Calculations on brizziite (NaSbO₃) with MACE-MPA-0 (machine-learned potential) yield a formation energy of -1.80 eV/atom. With PBE, we obtain for cubic ZrO₂ [Fm-3m, no. 225] (pressurized to 9 GPa) a lattice constant a of 5.043 Å, a density of 6.383 g/cm³, a mean distance to the nearest neighbour of 2.183 Å, a shortest distance from Zr to its first shell of neighbours of 2.183 Å, a longest distance from Zr to its first shell of neighbours of 2.183 Å and a change in volume of -3.453 %. Experimentally, ZrO2 (cubic, Fm-3m) at ambient pressure has a density of 5.89 g/cm³ (single crystal). Experimentally, ZrO2 (fluorite, Fm-3m) at ambient pressure has a = 5.1 Å. With PBE, we obtain for CsReSe₄ [I4₁/amd, no. 141] a formation energy of -0.43 eV/atom. Calculations on HfTi2SiO8 [C2/m] with PBEsol yield a volume of 10.2 Å³/atom. Calculations on K₂PbSnF₆ [P4/mmm, no. 123] with r²SCAN yield a hole mass (harmonic mean over directions) of 0.300 m_e. With PBE, we obtain for Y₃Ti₃Al₂C₂ [P4mm, no. 99] (+4.5% isotropic strain within the (100) plane) a density of states within about 0.2 eV of the Fermi level of 0.822 states/eV per atom, an energy relative to the unstrained cell of 42.40 meV/atom and a mean in-plane stress, positive in tension of 7.042 GPa. Calculations on W3SeO12 [Pmmm] with MACE-MPA-0 (machine-learned potential) (remark: without LO-TO splitting) yield a highest zone-center phonon frequency of 975 cm-1. With PBE, we obtain for GaSn₃ [Fm-3m, no. 225] (pressurized to 3 GPa) a density of states within about 0.2 eV of the Fermi level of 0.572 states/eV per atom. Calculations on Sc₃GaO₆ [R3, no. 146] (pressurized to 10 GPa) with r2SCAN+D3(BJ)-ATM yield a volume of 11.2 Å³/atom. With PET-OMat-S (machine-learned potential), we obtain for Li2Cd2NSb [R3m] (remark: without LO-TO splitting) a highest zone-center phonon frequency of 486 cm-1. Calculations on RbCdSb [P4/nmm, no. 129] (under biaxial strain of +2.4% in the (001) plane, other dimensions fixed) with LDA yield a lowest optical phonon at the zone centre (negative if imaginary) of 41.86 cm⁻¹. With WC, we obtain for Ni₂Cu₃Al [Pm, no. 6] a density of states within about 0.4 eV of the Fermi level of 0.760 states/eV per atom, a spin polarisation near the Fermi level of -22.52 % and a largest spin moment on one atom of 0.343 μB. With r²SCAN, we obtain for half-Heusler TaFeSb a calculated band gap of 1.08 eV. In experiments on it, the band gap is 0.53 eV (room-temperature FTIR reflectance). Calculations on CoAgAl₂ [P4/mmm, no. 123] (magnetic moments reversed on every other (100) plane) with LDA yield a volume of 13.2 Å³/atom. Calculations on Ni₃Co₃Sn₂ [Pmm2, no. 25] with r²SCAN yield a density of states within about 0.2 eV of the Fermi level of 0.758 states/eV per atom, a spin polarisation near the Fermi level of -43.04 % and a largest spin moment on one atom of 1.543 μB. Calculations on Rb₂WCl₆ [Fm-3m, no. 225] with PET-OMAD-S (machine-learned potential) yield a volume of 26.5 Å³/atom. In experiments on it, the volume is 27.42 Å³/atom (293 K, diffraction).